At the GW (G₀W₀@PBE) level, rock-salt lithium chloride (space group Fm-3m, No. 225) shows a theoretical band gap Eg of 9.16 eV. Experiment gives it a band gap of 9.4 eV.

At the PBEsol level, tetragonal YC2 (space group I4/mmm) (+1.5% shear strain between [001] and [100]) shows a wavenumber of the lowest-lying optical phonon at the Brillouin zone centre (negative if imaginary) of 339.9 cm-1.

At the PBEsol level, CdZnS2 (space group P3m1) shows a single-crystal elastic constant C13 of 47.98 GPa, a single-crystal elastic constant C33 of 128.2 GPa, a single-crystal elastic constant C44 of 19.54 GPa, an isotropic Poisson ratio (VRH) of 0.349, an isotropic aggregate VP of 4.637 km/s and a polycrystalline shear wave velocity of 2.235 km/s.

At the PET-OMAD-S (machine-learned potential) level, Heusler YCu2In (space group Fm-3m, No. 225) shows an incompressibility of 90 GPa.

According to PET-OMAD-S (machine-learned potential), CsCl-type caesium bromide (pressurized to 4 GPa) has an incompressibility of 35 GPa. Measurements on CsBr (cesium chloride, Pm-3m) at ambient pressure find a bulk modulus of 15.93 GPa (single crystal, from stiffness constants).

At the PBE+D3(BJ) level, β-cristobalite SiO2 (space group I-42d) (+2.25% biaxial strain in the (001) plane) shows a theoretical band gap Eg of 6.55 eV. Experimentally, unstrained SiO2 (amorphous) has a band gap of 8.8 eV (photoconductivity threshold taken as the gap).

According to r²SCAN, sudburyite (palladium monoantimonide) has a volume per atom of 20.6 Å^3/atom. When it is measured, the volume is 20.10 Å³/atom (diffraction).

At the r²SCAN level, TaWMoAs3 (space group P3m1, No. 156) (fixed TaWMoP3 cell) shows an electronic DOS in a window of about ±0.2 eV centered on the Fermi energy of 0.441 states/eV per atom, a ħω_p (directional average) of 4.591 eV, an ab-plane unscreened plasma frequency of 4.196 eV, an intraband plasma energy for polarisation parallel to the c axis of 5.294 eV, a ρ0λ averaged over transport directions of 12.93 10⁻¹⁶ Ω m² and a bulk resistivity × MFP, basal plane of 14.40 10⁻¹⁶ Ω m².

At the r2SCAN+rVV10 level, cubic antiperovskite Ca3NSb (fixed Ca3NBi cell) shows a theoretical band gap Eg of 0.73 eV.

According to PET-OMAD-S (machine-learned potential), antifluorite Li2S (space group Fm-3m) (+4.5% shear strain between [110] and [001]) has a strain energy of 2.992 meV/atom and a stress in shear of 1.440 GPa.

At the PET-OMAD-S (machine-learned potential) level, AlB2-type vanadium diboride (space group P6/mmm, No. 191) shows an incompressibility of 283 GPa. As measured, VB2 (P6/mmm) has a bulk modulus of 322 GPa.

At the PBE level, Al3InP4 (space group P-43m) shows a ΔHf of -0.55 eV/atom.

At the PET-OMAD-S (machine-learned potential) level, LaSn2Pb (space group P4/mmm, No. 123) shows a polycrystalline shear modulus in the Voigt-Reuss-Hill approximation of 15.05 GPa, an E_VRH of 41.28 GPa, a highest Γ-point phonon frequency of the simulation cell of 130.0 cm-1, a ΔH_mix relative to LaPb3 (Pm-3m) and LaSn3 (Pm-3m) of 0.667 meV/atom, an isotropic Poisson ratio (VRH) of 0.371 and an isotropic aggregate VP of 2.895 km/s.

According to PBEsol, famatinite Cu3SbS4 (space group I-42m) (+0.75% shear strain between [110] and [001]) (remark: doubtful) has an EPC constant λ of 0.258 and an electronic mean free path at room temperature of 6.657 nm.

At the PBE level, TiVCN (space group P3m1, No. 156) shows an electronic DOS in a window of about ±0.2 eV centered on the Fermi energy of 0.769 states/eV per atom, a mean carrier speed at the Fermi energy of 2.186 10⁵ m/s, a spin polarization near the Fermi level of 18.85 % and a largest atomic spin magnetic moment of 0.265 μ_B.

At the PBEsol level, zinc telluride shows a polycrystalline shear modulus in the Voigt-Reuss-Hill approximation of 24.45 GPa, an E_VRH of 63.24 GPa, a single-crystal elastic constant C11 of 72.13 GPa, a single-crystal elastic constant C12 of 40.43 GPa, a single-crystal elastic constant C44 of 32.69 GPa and an isotropic Poisson ratio (VRH) of 0.293. As measured, it has a shear modulus of 23 GPa (polycrystal, 298 K), a Young's modulus of 61.1 GPa, a C11 of 71.34 GPa (cubic, single crystal, 298 K, constant E), a C12 of 40.9 GPa (cubic), a C44 of 31.2 GPa (cubic) and a Poisson's ratio of 0.3 (isotropic average of measured elastic constants).